{"formula": "AuAgICl", "sg": "Cm", "xc": "PBEsol", "remark": "without LO-TO splitting", "highest zone-center phonon [cm⁻¹]": 320}
{"formula": "Tl2NaKO2", "sg": "Cm", "xc": "MACE-MPA-0 (machine-learned potential)", "lowest optical phonon at the zone centre (negative if imaginary) [cm⁻¹]": 45.32}
{"formula": "CoB", "sg": "Pnma", "case": "+1.5% biaxial strain in the (010) plane", "xc": "TM", "density of states within about 0.2 eV of the Fermi level [states/eV per atom]": 0.279, "energy relative to the unstrained cell [meV/atom]": 5.376, "mean in-plane stress, positive in tension [GPa]": 7.382}
{"formula": "IrN2", "sg": "P2_1/c", "case": "uniaxially strained by +1.5% along [100]", "xc": "PET-OMat-S (machine-learned potential)", "remark": "without LO-TO splitting", "highest zone-center phonon [cm⁻¹]": 834}
{"formula": "AgNiMg2", "sg": "P4/mmm", "xc": "BEEF-vdW", "density of states within about 0.2 eV of the Fermi level [states/eV per atom]": 0.474, "mean Fermi velocity [10⁵ m/s]": 6.374}
{"formula": "B-Ta2O5", "case": "under 9 GPa", "xc": "PET-OMAD-S (machine-learned potential)", "volume [Å³ per atom]": 11, "lab value": "Ta2O5 (Pmmm) at ambient pressure: volume = 12.73 Å³/atom (diffraction)"}
{"formula": "MoYO3", "sg": "Pnma", "case": "uniaxial ε_[001] = +2.4%, ε_⊥ = 0", "xc": "HSE06", "remark": "not the ground state", "mean distance to the nearest neighbour [Å]": 2.145, "shortest distance from Y to its first shell of neighbours [Å]": 2.247, "longest distance from Y to its first shell of neighbours [Å]": 2.821}
{"formula": "bcc Au", "xc": "EAM (force field)", "energy relative to the fcc structure [meV/atom]": 60.77}
{"formula": "PdCu2Ir2", "sg": "R-3m", "xc": "AM05", "density of states within about 0.2 eV of the Fermi level [states/eV per atom]": 0.768}
{"formula": "MgSe2", "sg": "R-3m", "case": "(0001) in-plane biaxial strain of +3.6%, no out-of-plane cell relaxation", "xc": "LDA", "lowest optical phonon at the zone centre (negative if imaginary) [cm⁻¹]": 78.86}
{"formula": "AuTi2As3", "sg": "P-4m2", "xc": "HSE06", "volume [Å³ per atom]": 17}
{"formula": "4H-ZnS", "sg": "P6_3mc", "case": "shear strain of +2.25% between the [1-100] and [11-20] directions", "xc": "HSE06", "computed smallest direct gap [eV]": 3.369, "lab value": "unstrained ZnS (4H, P63mc): band gap = 3.85 eV"}
{"formula": "LT-PtTiGe", "case": "(110) in-plane biaxial strain of +3%, no out-of-plane cell relaxation", "xc": "TPSS", "energy relative to the unstrained cell [meV/atom]": 31.92, "mean in-plane stress, positive in tension [GPa]": 9.367}
{"formula": "Hf2ZrSe2Te4", "sg": "P3m1", "xc": "r²SCAN+D3(BJ)", "lowest optical phonon at the zone centre (negative if imaginary) [cm⁻¹]": 16.92}
{"formula": "RhRbCs2F6", "sg": "R-3", "xc": "PBEsol", "volume [Å³ per atom]": 19}
{"formula": "Sn3Ir3Ru3In2Mg", "sg": "Imm2", "xc": "PBEsol", "formation energy [eV per atom]": -0.1}
{"formula": "TaAg3SSe3", "sg": "R3m", "xc": "TM", "remark": "doubtful: it includes the strain energy of another functional's geometry", "formation energy [eV per atom]": -0.3}
{"formula": "BeS", "sg": "P4_2/mnm", "case": "uniaxially strained by +0.5% along [001]", "xc": "LDA", "volume [Å³ per atom]": 15}
{"formula": "CaMnCr4Se8", "sg": "F-43m", "case": "+0.5% uniaxial strain along [111]", "xc": "HISS", "largest spin moment on one atom [μB]": 4.612, "energy relative to the unstrained cell [meV/atom]": 0.138, "uniaxial stress, positive in tension [GPa]": 0.388}
{"formula": "ZnSc3O", "sg": "Pm-3m", "xc": "PBEsol", "volume [Å³ per atom]": 16}
{"formula": "SrGeSe2", "sg": "Cm", "xc": "LDA", "computed band gap [eV]": 1.1}
{"formula": "Mg2Sc2Zr", "sg": "I4/mmm", "xc": "TM", "formation energy [eV per atom]": -0.1}
{"formula": "Ni4ZrHfB4", "sg": "Cmmm", "case": "shear strain of +3.6% between the [001] and [010] directions", "xc": "HSE06", "lowest optical phonon at the zone centre (negative if imaginary) [cm⁻¹]": 144.6}
{"formula": "Al3Ga2InP6", "sg": "P-4m2", "xc": "PBEsol", "volume [Å³ per atom]": 21}